Simulation summary

La4IrO7 in C2/m, at 8 GPa / r2SCAN / volume: 14.6 Å³/atom
In7GaSe4S4 in P3m1, +0.75% uniaxial strain along [0001] / r2SCAN+D3(BJ) / mean electron mass: 0.19 m_e
TiNb3W3Al in R3 / r2SCAN / density of states within about 0.2 eV of the Fermi level: 0.553 states/eV per atom
SnCdS2 in P-3m1 / MVS / mean electron mass: 0.30 m_e
15R-zinc(II) sulfide, -0.75% [0001] uniaxial strain / HSE06 / volume: 19.9 Å³/atom; vs experiment: unstrained ZnS (15-layer polytype, R3m): volume = 19.85 Å³/atom (diffraction)
CoPd2PtTe6 in R-3 / HISS / density of states within about 0.2 eV of the Fermi level: 0.309 states/eV per atom
Lu6Ga2N in Fm-3m / MACE-MPA-0 (machine-learned potential) / volume: 22.0 Å³/atom
Hf4Fe2IrRh in P4/mmm / N12 / net moment: 0.21 μB/atom